Calculated properties

Tl2Te5 in I4/m, +1.6% biaxial strain in the (110) plane | r²SCAN+D3(BJ) (remark: doubtful: the gap is so narrow that the bands may be crossed or inverted) | calculated band gap E_g: 0.14 eV
Sc2Te2Se in I-4m2 | DFT-r2SCAN (remark: doubtful: it includes the strain energy of another functional's geometry) | ΔE_f: -1.27 eV/atom
LiO2 in #227 | WC (remark: doubtful) | density of states within about 0.4 eV of the Fermi energy: 2.131 states/eV per atom
Ge7Si4Sn3 in #8 | DFT-PBE | ΔE_f: 0.09 eV/atom
HfSe4V in #164, biaxial ε_∥ = -2%, (0001) plane | DFT-PBE | magnetization M: 0.18 μB per atom
C2TaW in #123, biaxial ε_∥ = -0.75%, (001) plane | RPBE | calculated band gap E_g: 0.00 eV
Si4Ta2TiW in #25 | PET-OMAD-S (machine-learned potential) (remark: without LO-TO splitting) | ω_max(Γ): 425 cm⁻¹
EuFe6Ge2Sn4 in #191 | PBE+U | magnetization M: 0.44 μB per atom
MoSTe in #160, (0001) in-plane biaxial strain of +3.6%, no out-of-plane cell relaxation | HSE06@PBE | calculated E_g^dir: 1.718 eV
Si4TiW2Zr in #6, biaxial ε_∥ = +0.75%, (001) plane | WC | density of states within about 0.2 eV of the Fermi energy: 0.666 states/eV per atom
CdZnO2 in P-4m2, +1.5% uniaxial strain along [100], other dimensions held | DFT-PBE | total energy per atom referenced to zero strain: 1.127 meV per atom | σ (uniaxial, tension positive): 2.291 GPa
CuGaO4Sc in #160 | SevenNet-l3i5 (machine-learned potential) | ΔE_f: -2.01 eV/atom
Mg5ZnO6 in C2/m, -2% biaxial strain in the (001) plane | SevenNet-0 (machine-learned potential) | total energy per atom referenced to zero strain: 7.654 meV per atom | mean in-plane stress σ_∥ (positive = tensile): -6.530 GPa
LaIrGe3 in I4mm, at 4 GPa | DFT-PBE | volumetric change: -3.524 %
HfO4W in #65, biaxial ε_∥ = -1.2%, (001) plane | LAK | density of states within about 0.2 eV of the Fermi energy: 0.759 states/eV per atom
CrI2 in #4, (010) in-plane biaxial strain of +4.5%, no out-of-plane cell relaxation | r²SCAN+D3(BJ) (remark: doubtful) | m_h* (harmonic average over directions): 2.361 m_e | total energy per atom referenced to zero strain: 22.08 meV per atom
SSeZn2 in #156, (0001) in-plane biaxial strain of +2.4%, no out-of-plane cell relaxation | DFT-PBEsol (remark: doubtful) | static ε_r: 10.4
K2Mn2O4Rb in #63 | DFT-r2SCAN | magnetization M: 0.78 μB per atom
rock-salt ZnO in Fm-3m, +1.5% biaxial strain in the (001) plane | PBE+D3(BJ) | volume per atom: 10.0 A^3/atom; vs measured: unstrained ZnO (P63mc): volume = 11.90 Å³/atom (298 K, diffraction)
MgO2Zn in #156, uniaxially strained by -2% along [0001] | DFT-PBE (remark: without LO-TO splitting) | ω_max(Γ): 518 cm⁻¹
CuPt-ordered Ga2AsSb in R3m, -1% uniaxial strain along [1-100] | MACE-MPA-0 (machine-learned potential) | total energy per atom referenced to zero strain: 0.575 meV per atom | σ (uniaxial, tension positive): -0.687 GPa
Ge3Si3Sn2 in #8 | DFT-r2SCAN | volume per atom: 24.5 A^3/atom
Sn2SiGeO8 in Pmmm | DFT-PBEsol | lattice parameter a: 3.009 Å | lattice parameter b: 6.415 Å | c lattice constant: 6.536 Å | mass per unit volume: 6.136 g/cm3 | ⟨d_NN⟩: 1.906 Å
GeNa2NiO4 in #7 | DFT-r2SCAN | largest local spin magnetic moment μ_spin: 1.690 Bohr magnetons
pyrochlore Ge2In2O7, biaxial ε_∥ = -0.5%, (110) plane | DFT-PBE | calculated band gap E_g: 1.11 eV; vs measured: unstrained Ge2In2O7 (C2/m): band gap = 4.43 eV
Ca2F6Pb in #164 | LAK | conduction-band effective mass: 0.70 m_e
OsSSb in #14, uniaxial ε_[100] = +4.5%, ε_⊥ = 0 | DFT-PBEsol (remark: doubtful) | total energy per atom referenced to zero strain: 31.41 meV per atom
GeBi2Te4, sheet, +1% biaxial strain in its plane | DFT-PBEsol | total energy per atom referenced to zero strain: 1.250 meV per atom | average in-plane stress σ_2D (+ tensile, − compressive): 1.049 N/m
Mg3O4Zn in #65 | WC | calculated band gap E_g: 3.35 eV
K6Se4Zn in #186, biaxial ε_∥ = -1.5%, (0001) plane | DFT-PBE | volume per atom: 32.8 A^3/atom
rutile SnO2 in P42/mnm, -2.4% biaxial strain in the (110) plane | DFT-PBE | lattice strain perpendicular to the (110) planes: 0.885 %
CoCu3 in #67 | vdW-DF | magnetization M: 0.42 μB per atom